Within GFN1-xTB (tight binding), CoNiSi4 in R-3m, no. 166 (uniaxial [0001] strain of +1.5%) is found to have a volume of 14 Å³/atom.
RuPdNiSi6 in P3m1, no. 156 was studied in MACE-MPA-0 (machine-learned potential), where its volume equals 15 Å³/atom.
LaYTi2O6 in P-3m1 was studied in GGA-PBE, where its volume equals 14 Å³/atom.
HfTi2TaN4 in P3m1, no. 156 was studied in GGA-PBE, where its volume equals 10 Å³/atom.
Co6PtNi in P-6m2, no. 187 (uniaxial [11-20] strain of +2%) was studied in EAM (force field), where its volume equals 11 Å³/atom.
Within MACE-MPA-0+D3(BJ) (machine-learned potential), AlB3N4 in Imm2, no. 44 is found to have a volume of 9 Å³/atom.
ordered Mg0.25Zn0.75S in P3m1, no. 156 ((0001)-plane biaxial strain: -0.75%) was studied in r2SCAN+D3(BJ), where its volume equals 20 Å³/atom.
Within PET-OMat-S (machine-learned potential), khatyrkite (Al2Cu) ((001)-plane biaxial strain: +1%) is found to have a volume of 15 Å³/atom. When unstrained Al2Cu (I4/mcm) is measured, the volume is 14.96 Å³/atom (diffraction).
rutile GeO2 ((001)-plane biaxial strain: -0.5%) was studied in AM05, where its volume equals 10 Å³/atom. Measurements on unstrained GeO2 (P42/mnm) find a volume of 9.26 Å³/atom (diffraction).
TiVCo2Si2 in Pmc21 was studied in PET-OMat-S (machine-learned potential), where its volume equals 13 Å³/atom.
Within MACE-MPA-0 (machine-learned potential), B2 MgAu (pressurized to 12 GPa) is found to have a volume of 16 Å³/atom. As measured, MgAu (Pm-3m) at ambient pressure has a volume of 17.31 Å³/atom (diffraction).
BaTi2O5 in C2, no. 5 was studied in GGA-PBEsol, where its volume equals 13 Å³/atom. Measurements on BaTi2O5 (C2) find a volume of 12.70 Å³/atom (293 K, diffraction).
Within GGA-PBE, Ga2AlN3 in Imm2, no. 44 is found to have a volume of 11 Å³/atom.
TiWO5 in Amm2, no. 38 ((001)-plane biaxial strain: -3.6%) was studied in PET-OMat-S (machine-learned potential), where its volume equals 13 Å³/atom.
Within GGA-PBEsol, SrAl2TiO6 in P4/mmm, no. 123 is found to have a volume of 10 Å³/atom.
Within GGA-PBE, LiFeSi2 in Cmcm is found to have a volume of 13 Å³/atom.